Task: estimate the LDA+U+SOC result for a manganese substitutional on indium in chalcopyrite copper indium telluride (25% Mn) (remark: doubtful: the moment doesn't fit the electron count, so bands are partly filled on this k-mesh).
Answer: total spin moment ms of the cell 4.388 μ_B, largest atomic spin magnetic moment 4.422 μ_B and magnitude of the largest atomic orbital magnetic moment 0.019 μ_B

Q: What does r2SCAN give for Au substituting for Zn in BaIrNiZn (space group R3m) (1 in 8)?
A: The cell length a is 4.296 Å, the unit-cell edge length c is 16.50 Å, the average distance from the dopant site to its 6 nearest neighbors is 2.614 Å and the relative change in volume per atom is 0.679 %.

Task: estimate the MACE-MPA-0 (machine-learned potential) result for Ti5V3Cr16 (space group P-43m).
Answer: formation energy from the elements -0.06 eV per atom

Task: estimate the AM05 result for a neutral molybdenum-site vacancy (site 3 of 4) in triclinic MoO3 (molybdenum trioxide) (space group P1, #1) (32-atom cell).
Answer: total spin moment ms of the cell 4 μ_B and largest atomic spin magnetic moment 1.296 μ_B

Task: estimate the LDA (VWN) result for a sheet of Ge2SSe (space group Pmc21) (3 layers).
Answer: calculated Eg (direct) 1.020 eV
In experiments on bulk Ge2SSe (alloy, Pnma), the smallest direct gap is 1.38 eV (polarised absorption and photoreflectance).

Q: What does HSE06 give for rhombohedral SbP3 (space group R3, #146)?
A: The cell length a is 8.407 Å, the unit-cell edge length c is 4.441 Å, the calculated density is 3.934 g cm⁻³, the ⟨dNN⟩ is 2.309 Å and the average distance from Sb to its 3 nearest neighbors is 2.592 Å.

Task: estimate the HSE06 result for the orthorhombic AgRbO2 (100) surface (space group Cmcm, #63) (9.3 Å film).
Answer: surface energy 0.18 J/m2

Task: estimate the HISS result for a tin substitutional on aluminum in hexagonal AlZr5Sb3 (space group P6_3/mcm, #193) (1 in 4).
Answer: density of electronic states g(E) within roughly 0.4 eV on either side of the Fermi level 0.347 states/eV per atom

Task: estimate the PBEsol result for a neutral yttrium self-interstitial in trigonal AlCuPtY3Mg3 (space group P3, #143) (27-atom cell).
Answer: density of electronic states g(E) within roughly 0.4 eV on either side of the Fermi level 0.615 states/eV per atom

Task: estimate the GW (G0W0 from HSE06) result for monoclinic GaAl2In3P6 (space group Cm, #8).
Answer: calculated E_gap 2.10 eV

Task: estimate the HSE06 result for a niobium substitutional on titanium in trigonal MnTiTe4 (space group P-3m1, #164) (1 in 4).
Answer: largest atomic spin magnetic moment 3.961 μ_B

Q: What does HISS give for a germanium substitutional on bismuth in rhombohedral Bi2YLa (space group R-3m, #166) (1 in 14)?
A: The density of electronic states g(E) within roughly 0.4 eV on either side of the Fermi level is 0.166 states/eV per atom.

Q: What does r²SCAN+D3(BJ) give for a sheet of CuC3NH4I (space group P-1) (2 layers)?
A: The calculated Eg (direct) is 1.225 eV.

Task: estimate the HSE06 result for a neutral vanadium-site vacancy (next to 6 O) in monoclinic V3MgO4F4 (space group Pm, #6) (24-atom cell).
Answer: calculated occupied-unoccupied gap 1.348 eV, total spin moment ms of the cell 5 μ_B and largest atomic spin magnetic moment 1.112 μ_B

Q: What does r²SCAN+rVV10 give for Mn substituting for Ag in AgGa2Se4 (space group P-42m) (1 in 4)?
A: The substitution energy is -1.90 eV.

Task: estimate the r2SCAN result for the orthorhombic Li3ClI2 (100) surface (space group Imm2, #44) (8.6 Å film).
Answer: calculated E_gap 5.19 eV